[DFT-PBEsol] trigonal As3B3GaP (P3m1) (remark: without LO-TO splitting): top zone-centre optical mode = 710 cm⁻¹
[DFT-PBEsol] zircon-type lutetium vanadate (remark: without LO-TO splitting): top zone-centre optical mode = 907 cm⁻¹; vs experimental value: highest zone-centre phonon 900 cm⁻¹ (single crystal, polarized micro-Raman spectroscopy)
[DFT-HSE06] Ba3Mg2Cu2P4 (P-3m1), on the lattice of Ba3Mg2Cu2As4 (remark: without LO-TO splitting): top zone-centre optical mode = 332 cm⁻¹
[DFT-HSE06] hexagonal F6InThTl (P-6) (remark: without LO-TO splitting): top zone-centre optical mode = 443 cm⁻¹
[DFT-PBEsol] rhombohedral AtBa2O6Rb (R-3) (remark: without LO-TO splitting): top zone-centre optical mode = 633 cm⁻¹
[MACE-MPA-0+D3(BJ) (machine-learned potential)] tetragonal AgInMn2Te4 (I-42m), +1.5% equibiaxial strain in (001) (remark: without LO-TO splitting): top zone-centre optical mode = 173 cm⁻¹
[DFT-r2SCAN] tetragonal CoGe2Hf (P4/nmm), +3% equibiaxial strain in (110) (remark: without LO-TO splitting): top zone-centre optical mode = 308 cm⁻¹
[DFT-HSE06] cubic Ir2La (Fd-3m) (remark: without LO-TO splitting): top zone-centre optical mode = 191 cm⁻¹
[DFT (LDA)] tetragonal AsBaCs (P4/nmm) (remark: without LO-TO splitting): top zone-centre optical mode = 136 cm⁻¹
[DFT-r2SCAN] rhombohedral La2O6SrZr (R-3) (remark: without LO-TO splitting): top zone-centre optical mode = 653 cm⁻¹
[DFT-PBEsol] tetragonal In3LaLu2 (P4/mmm) (remark: without LO-TO splitting): top zone-centre optical mode = 127 cm⁻¹
[DFT-r2SCAN] tetragonal GeSi3 (I-42d), uniaxial strain ∥ [100]: +3%, transverse dimensions constant (remark: without LO-TO splitting): top zone-centre optical mode = 483 cm⁻¹; vs experimental value: Si0.75Ge0.25 (diamond-type random alloy, Fd-3m): highest zone-centre phonon 502 cm⁻¹ (film, 300 K, Raman scattering)
[DFT-r2SCAN] orthorhombic AgBiSe (Pnma) (remark: without LO-TO splitting): top zone-centre optical mode = 194 cm⁻¹
[HISS] monoclinic AlGaZn2 (C2/m), at 8 GPa (remark: without LO-TO splitting): top zone-centre optical mode = 299 cm⁻¹
[SOGGA11] tetragonal AsZr2 (I4/mmm), at 4 GPa (remark: without LO-TO splitting): top zone-centre optical mode = 270 cm⁻¹
[MACE-MPA-0 (machine-learned potential)] Ni2SnSb (R-3m), on the lattice of Au2SnSb (remark: without LO-TO splitting): top zone-centre optical mode = 222 cm⁻¹
[rVV10] trigonal MoSSe3Ti (P3m1), +1.6% equibiaxial strain in (0001) (remark: without LO-TO splitting): top zone-centre optical mode = 345 cm⁻¹
[PBEsol+D3(BJ)] γ-indium(II) selenide, uniaxial strain ∥ [1-100]: -3% (remark: without LO-TO splitting): top zone-centre optical mode = 240 cm⁻¹; vs experimental value: unstrained InSe (gamma (layered), R3m): highest zone-centre phonon 227 cm⁻¹ (Raman)
[DFT-r2SCAN] orthorhombic LuMoN3 (Ama2) (remark: without LO-TO splitting): top zone-centre optical mode = 924 cm⁻¹
[HISS] Ba2TiMnO6 (Fm-3m) (remark: not the ground state; without LO-TO splitting): top zone-centre optical mode = 760 cm⁻¹
[DFT-r2SCAN] chalcopyrite AgGaS2 (I-42d), -0.75% uniaxial strain along [001] (remark: without LO-TO splitting): top zone-centre optical mode = 361 cm⁻¹; vs experimental value: unstrained AgGaS2 (I-42d): highest zone-centre phonon 368.3 cm⁻¹ (E(TO) mode)
[DFT-r2SCAN] wurtzite zinc(II) oxide, uniaxial strain ∥ [1-100]: -1% (remark: without LO-TO splitting): top zone-centre optical mode = 547 cm⁻¹; vs experimental value: unstrained ZnO (P63mc): highest zone-centre phonon 551.7 cm⁻¹ (single crystal, 10 K, inelastic neutron scattering)
[DFT-r2SCAN] monoclinic Al2CsRbS4 (C2), uniaxial strain ∥ [010]: -3%, transverse dimensions constant (remark: without LO-TO splitting): top zone-centre optical mode = 530 cm⁻¹
[DFT-PBEsol] K2CaTiS4 (P2/m) (remark: without LO-TO splitting): top zone-centre optical mode = 308 cm⁻¹
[PET-OMAD-S (machine-learned potential)] rhombohedral AsLa2Se (R-3m) (remark: without LO-TO splitting): top zone-centre optical mode = 164 cm⁻¹
[PET-OMat-S (machine-learned potential)] hexagonal PPdY (P63/mmc), (0001) in-plane biaxial strain of +3%, no out-of-plane cell relaxation (remark: without LO-TO splitting): top zone-centre optical mode = 249 cm⁻¹
[SevenNet-0 (machine-learned potential)] tetragonal InPd2Zn (P4/mmm) (remark: without LO-TO splitting): top zone-centre optical mode = 173 cm⁻¹
[r2SCAN+D3(BJ)] orthorhombic Cu2O3Si (Cmc21) (remark: without LO-TO splitting): top zone-centre optical mode = 1179 cm⁻¹
[SevenNet-l3i5 (machine-learned potential)] tetragonal Ge2MoNi2Pd (P4mm), uniaxial strain ∥ [001]: -1% (remark: without LO-TO splitting): top zone-centre optical mode = 281 cm⁻¹
[DFT-PBEsol] trigonal Mo4NbRu (P3m1) (remark: without LO-TO splitting): top zone-centre optical mode = 240 cm⁻¹
[rVV10] Al2HfN2 (R-3m) (remark: without LO-TO splitting): top zone-centre optical mode = 476 cm⁻¹
[SG4] rhombohedral Al3O8ScZn2 (R-3m) (remark: without LO-TO splitting): top zone-centre optical mode = 708 cm⁻¹